{"formula": "hcp rhenium", "xc": "EAM (force field)", "remark": "without LO-TO splitting", "highest zone-center phonon [cm⁻¹]": 249}
{"formula": "1T-niobium disulfide", "sg": "P-3m1, No. 164", "xc": "PBE+D3(BJ)", "density [g/cm³]": 4.751, "mean distance to the nearest neighbour [Å]": 2.469, "lattice constant a [Å]": 3.322, "lattice constant c [Å]": 5.742, "mean distance from the Nb site to its 6 nearest neighbours [Å]": 2.469, "experiment": "NbS2 (P-3m1): a = 3.42, c = 5.938 Å (film, 293 K, synchrotron powder XRD); NbS2 (phase not stated): density = 4.4 g/cm³"}
{"formula": "Ga2PN", "sg": "P-4m2", "case": "P222 order", "xc": "DFT (LDA)", "energy relative to the P-4m2 order [meV/atom]": 0.001}
{"formula": "Ge2SSe", "case": "atomically thin sheet, +2% in-plane uniaxial strain perpendicular to the shortest lattice vector", "xc": "DFT (LDA)", "electron affinity [eV]": 3.61}